DFT results

LDA (VWN) gives Na₂Li₂CaBi₂ (R-3m, No. 166) an average electron effective mass of 0.04 m₀.
HSE06 gives Mg4Ge3Se5Te2 (R3m) (-3% biaxial strain in the (0001) plane) a calculated bandgap energy of 0.75 eV.
Experiment gives unstrained NbS (P-6m2) a volume of 15.55 Å³/atom (diffraction). r2SCAN predicts that niobium monosulfide (P-6m2, No. 187) (-1% biaxial strain in the (10-10) plane) has an average volume per atom of 15.4 Å³ per atom.
LDA predicts that trifluorosilane (P6₃, No. 173) (at 8 GPa) has an average volume per atom of 9.4 Å³ per atom.
SCAN+rVV10 predicts that rutile-type palladium(II) fluoride (P4₂/mnm, No. 136) (started as Pnnm) has a calculated bandgap energy of 0.00 eV.
PBEsol+D3(BJ) predicts that P₂TeSeS (C2/m, No. 12) (remark: doubtful: it relaxed to a cell whose proportions differ from the given one's by over 8%) has an average electron effective mass of 0.16 m₀.
r2SCAN predicts that Zr₃Ti₂Si₃ (Cmcm, No. 63) has an average volume per atom of 17.9 Å³ per atom.
r2SCAN+D3(BJ) gives C₁₀H₁₀Cl₄N₂Pt (C2/m, No. 12) (at 3 GPa) a lowest optical-branch frequency at the BZ center (negative for an imaginary mode) of 67.30 cm-1.
PBEsol gives WPd₄ (I4/m, No. 87) an average volume per atom of 14.5 Å³ per atom.
TASK gives CaIn₂Po₄ (I422, No. 97) a calculated bandgap energy of 0.75 eV.
LDA predicts that C₄H₅N₃O₅ (P-1, No. 2) has an average electron effective mass of 4.94 m₀.
PBEsol predicts that KAcFeH₆ (P3m1, No. 156) has an average volume per atom of 11.0 Å³ per atom.
PET-OMat-S (machine-learned potential) gives hexagonal Laves phase Mn2Co3Ge (P63/mmc) (-0.5% biaxial strain in the (11-20) plane) an E(ε) − E(0) of 0.364 meV per atom and a half-trace of the in-plane stress tensor (compression negative) of -0.944 GPa.
optB86b-vdW gives HfCo₆Ge₆ (P6/mmm, No. 191) (remark: doubtful: it includes the strain energy of another functional's geometry) a formation energy from the elements of -0.33 eV atom⁻¹.
LDA predicts that AgAuSrO₂ (C2/c, No. 15) has an average volume per atom of 16.2 Å³ per atom.
rVV10 predicts that In2Sb4N3P3 (P3m1) has a mean density of states in a window of roughly ±0.4 eV centred on EF of 0.373 states/eV per atom.